Computed values

BaSrCaMoO6 [No. 216] was studied in HSE06 (remark: without LO-TO splitting), where its highest zone-center phonon equals 853 cm-1. Within PBEsol, Cs2Pd2PtSe4 [No. 69] (biaxial ε∥ = -1.5%, (010) plane) is found to have an energy relative to the unstrained cell of 1.263 meV/atom and a mean in-plane stress, positive in tension of -0.485 GPa. Within PET-OMat-S (machine-learned potential), RbCsSe [No. 129] is found to have an elastic constant C11 of 17.44 GPa, an elastic constant C12 of 3.14 GPa, an elastic constant C13 of 7.53 GPa, an elastic constant C33 of 27.32 GPa and an elastic constant C44 of -4.02 GPa. Within PBEsol, MgZn7Ge4 [P-43m] is found to have a formation energy of 0.05 eV/atom. Within r2SCAN, Al5P4As [No. 82] (under 2 GPa pressure) is found to have a lowest optical phonon at the zone centre (negative if imaginary) of 147.4 cm⁻¹, a mean lattice thermal conductivity at 300 K of 50.99 W/(m K), a lattice thermal conductivity across the c axis at 300 K of 50.91 W/(m K), a lattice thermal conductivity along the c axis at 300 K of 51.14 W/(m K) and a mean lattice thermal conductivity at 300 K with a single isotope of each element of 50.99 W/(m K). Experiment gives unstrained BaS3 (P21212) a volume of 24.16 Å³/atom (diffraction). BaS3 [No. 113] (biaxial ε∥ = +1%, (001) plane) was studied in vdW-DF-C09, where its volume equals 24.3 Å³/atom. Within PBEsol, BaCaS2 [No. 194] is found to have a volume of 26.5 Å³/atom. Within PBEsol, NiCu2Pt [No. 123] (remark: without LO-TO splitting) is found to have a highest zone-center phonon of 254 cm-1. Within SevenNet-0 (machine-learned potential), In4Al3GaO12 [P-1] (remark: without LO-TO splitting) is found to have a highest zone-center phonon of 652 cm-1. Nb4Mn [No. 87] (biaxially strained by +3% in the (001) plane, cell otherwise fixed) was studied in PBEsol, where its density of states within about 0.2 eV of the Fermi level equals 0.957 states/eV per atom, its energy relative to the unstrained cell equals 37.12 meV/atom and its mean in-plane stress, positive in tension equals 11.49 GPa. As measured, Zr2Ga (I4/mcm) has a formation enthalpy of -160 kJ/mol (give or take 0.022, by direct synthesis calorimetry). Zr2Ga [No. 140] was studied in HSE06, where its formation energy equals -0.52 eV/atom. WPt4Pd [No. 47] was studied in PBEsol+DMFT, where its largest lasting moment of a d shell in the paramagnet equals 0.051 μB, its largest instantaneous moment of a d shell equals 0.745 μB and its mass enhancement of the quasiparticles equals 1.020.